Calculations on Rb2PdCr2Se4 [Fmmm] with r2SCAN+rVV10 yield a total magnetic moment per atom of 0.00 μ_B/atom.

With r2SCAN, we obtain for Li7V5S12 [P-1] a total magnetic moment per atom of 0.33 μ_B/atom.

Calculations on Mo2SiO6 [Pnma] with r2SCAN yield a mean atomic volume of 11.2 A^3/atom.

With HSE06, we obtain for CrCl2 [Pnnm] a calculated VBM–CBM gap of 3.50 eV.

With r2SCAN, we obtain for Ti3MoN5 [C2/m] a ΔHf of -1.46 eV atom⁻¹.

With r2SCAN+rVV10, we obtain for GaCrGeS5 [P1] (remark: the magnetic order is undecided) a maximum on-site magnetic moment of 2.77 Bohr magnetons, a magnetic polarization J of 0.21 T and an energetic preference for ferromagnetism over the lowest-lying alternative ordering of 0.0 meV per magnetic atom.

Experiment gives In2Se3 (R3m) a formation enthalpy of -275.8 kJ/mol (recommended value from an assessment of experiments). With r2SCANh, we obtain for gamma-In2Se3 a ΔHf of -0.73 eV atom⁻¹.

Calculations on Mn2FePt [P4/mmm] with r2SCAN yield a bulk modulus B of 149 GPa.

Experimentally, WO3 (P21/c) has a density of 7.16 g/cm³ (crystalline, approximate) and a cohesive energy of 2439.8 kJ/mol (atomisation enthalpy at 298 K). Calculations on WO3 [P63] with r2SCAN yield a calculated density of 6.46 g/cm³, an energy relative to the most stable decomposition products of 10 meV atom⁻¹ and an energy of cohesion of 6.41 eV atom⁻¹.

Calculations on Ca2MgO3 [Immm] with r2SCAN yield a calculated density of 3.26 g/cm³, an energy relative to the most stable decomposition products of 268 meV atom⁻¹ and an energy of cohesion of 5.27 eV atom⁻¹.

With r2SCAN+U, we obtain for Fe19Ga9O40 [C2] a ΔHf of -1.81 eV atom⁻¹.

Calculations on MnFe5B3 [Cmcm] with r2SCAN yield an energy relative to the most stable decomposition products of 23 meV atom⁻¹ and a DOS at the Fermi level of 0.36 per eV per atom.

Calculations on TiTaBi2 [P-1] with r2SCAN+rVV10 yield a mean atomic volume of 22.5 A^3/atom.

With r2SCAN+rVV10, we obtain for AlSnN [P3m1] a calculated density of 5.61 g/cm³, an energy relative to the most stable decomposition products of 145 meV atom⁻¹, an energy of cohesion of 4.98 eV atom⁻¹ and a DOS at the Fermi level of 0.11 per eV per atom.

With r2SCAN, we obtain for Li2B3ON3 [Pmm2] a ΔHf of -1.18 eV atom⁻¹.

With r2SCAN, we obtain for Ti8Mn13Al3 [C2/m] a mean atomic volume of 14.4 A^3/atom.